Simulation summary

YbPt2AuB (space group P4mm)
functional: r2SCAN meta-GGA
V/N: 16.2 Å3/atom

iron mononitride (space group P6_3mc)
functional: r2SCAN meta-GGA
magnetic moment: 0.00 Bohr magnetons per atom

MgPdAs (magnesium palladium arsenide) (space group F-43m)
functional: DFT-LDA
bulk elastic modulus: 103 GPa

bismuth(III) arsenate (space group P2_1/m)
functional: r2SCAN+rVV10
frequency of the lowest-lying optic mode at the zone centre: 45 cm^-1
max. Gamma-point phonon frequency (incl. LO/TO splitting): 921 cm^-1

AuIrS2 (gold iridium sulfide) (space group R-3m)
functional: HSE06 hybrid DFT
magnetic moment: 0.00 Bohr magnetons per atom

GaLi5Ni4O12Ti2 (space group C2), (021) surface
functional: r2SCAN meta-GGA
remark: may be polar
surface energy per unit area: 1.38 J/m²

AgInSnSe4 (silver indium tin selenide) (space group I-4), bands: hse06, direction: fastest, kelvin: 300, field: 100, length: 50
functional: ensemble Monte Carlo (on r2SCAN's valleys corrected by HSE06)
average electron transit velocity for the first 50 nm traveled in a 100 kV/cm field: 3.24 10⁷ cm/s
electron mobility parallel to the electric field (Monte Carlo): 980 cm²/Vs

Pt4Hf3S14 (space group R-3)
functional: r2SCAN+rVV10
density ρ: 6.64 g cm⁻³
energy above the lowest-energy combination of other phases: 29 meV atom⁻¹
E_coh per atom: 5.17 eV/atom

open-framework silicon (Si24) (space group Cmcm)
functional: DD-r2SCANH
theoretical bandgap energy: 1.06 eV
expt.: band gap = 1.3 eV (orthorhombic o-Si24 (CAS zeolite type), quasidirect, approximate)

HfWCo2Si2 (space group P-4m2)
functional: r2SCAN meta-GGA
formation energy from the elements: -0.50 eV/atom

Sc3Mg7N2 (scandium magnesium nitride) (space group R-3m)
functional: r2SCAN meta-GGA
formation energy from the elements: -0.73 eV/atom

Pb3Hf2S7 (lead hafnium sulfide) (space group Cmc2_1), (100) surface
functional: r2SCAN+rVV10
ionization potential (IP): 5.46 eV

WSi2 (space group P6222), no spin
functional: r2SCAN meta-GGA
formation energy from the elements: -0.29 eV/atom
expt.: WSi2 (tetragonal, I4/mmm): formation enthalpy = -92.9 kJ/mol

Ir6Pb2Bi3S2 (iridium lead bismuth sulfide) (space group R-3m)
functional: r2SCAN meta-GGA
V/N: 20.8 Å3/atom

intermetallic FeNiPt (space group Imm2), (110) surface
functional: r2SCAN meta-GGA
work function φ: 5.09 eV

La2FeInO6 (lanthanum iron indium oxide) (space group C2/m)
functional: r2SCAN+U
density ρ: 6.87 g cm⁻³
energy above the lowest-energy combination of other phases: 42 meV atom⁻¹

Ge3Hf4O16Rb4 (space group R3m)
functional: r2SCANh
remark: without LO-TO splitting
highest optical phonon frequency at Γ: 870 cm^-1

Ni3ZnAlGe5 (nickel zinc aluminum germanide) (space group Immm)
functional: GGA-PBEsol
formation energy from the elements: -0.23 eV/atom

HKTe (space group Pbca)
functional: r2SCAN meta-GGA
CBM effective mass: 1.02 mₑ

intermetallic MgPd2Sn (space group Fm-3m), (331) surface
functional: r2SCAN meta-GGA
surface energy per unit area: 1.08 J/m²

AgUS3 (silver uranium sulfide) (space group Pnma)
functional: r2SCAN with independent particles and HSE06's gap, at long wavelengths
long-wavelength birefringence in the independent-particle approximation: 0.224
n(0) (IPA): 3.14

LiBaIrF6 (lithium barium iridium fluoride) (space group F-43m)
functional: r2SCAN meta-GGA
theoretical bandgap energy: 2.96 eV

intermetallic VRuIr6 (space group Pm-3m)
functional: r2SCAN meta-GGA
density ρ: 19.44 g cm⁻³
energy above the lowest-energy combination of other phases: 32 meV atom⁻¹
E_coh per atom: 6.98 eV/atom
electronic density of states at the Fermi level N(E_F): 0.84 per eV per atom

MoO5S (space group P4/n)
functional: r2SCAN+D4
bulk elastic modulus: 98 GPa

TiWN2 (space group P4/mmm)
functional: r2SCAN, intrinsic part, bands filled at 300 K
SHC for spin along the spin-current direction (r2SCAN): 193 ħ/e S/cm
intrinsic spin Hall conductivity calculated with r²SCAN: -222 ħ/e S/cm

Y4Ni3HfO14 (yttrium nickel hafnium oxide) (space group R-3m)
functional: r2SCAN+U
formation energy from the elements: -2.63 eV/atom

boron phosphide (space group R3m), temperature: 300
functional: r2SCAN meta-GGA
r2SCAN BTE lattice thermal conductivity along c at 300 K: 318.89 W/m-K
expt.: BP (F-43m): thermal conductivity = 350 W/(m K) (300 K)

O4SiTe (space group P2_1/m)
functional: r2SCAN+D4
modulus of rigidity: 33 GPa
elastic modulus: 79 GPa

YTOS (space group I4/mmm)
functional: G0W0 from r2SCAN (with r2SCAN's spin-orbit coupling added)
theoretical spin-orbit-corrected G0W0 minimum direct gap: 2.56 eV
theoretical energy difference between the lowest direct and fundamental quasiparticle gaps (G₀W₀ including spin–orbit coupling): 0.00 eV

Nb6IrSi (space group Pmna), (100) surface
functional: r2SCAN meta-GGA
work function φ: 3.88 eV

LiNi8O9 (space group R-3)
functional: r2SCAN meta-GGA
bulk elastic modulus: 200 GPa

copper titanate (space group P-1)
functional: r2SCAN+U
magnetic moment: 0.00 Bohr magnetons per atom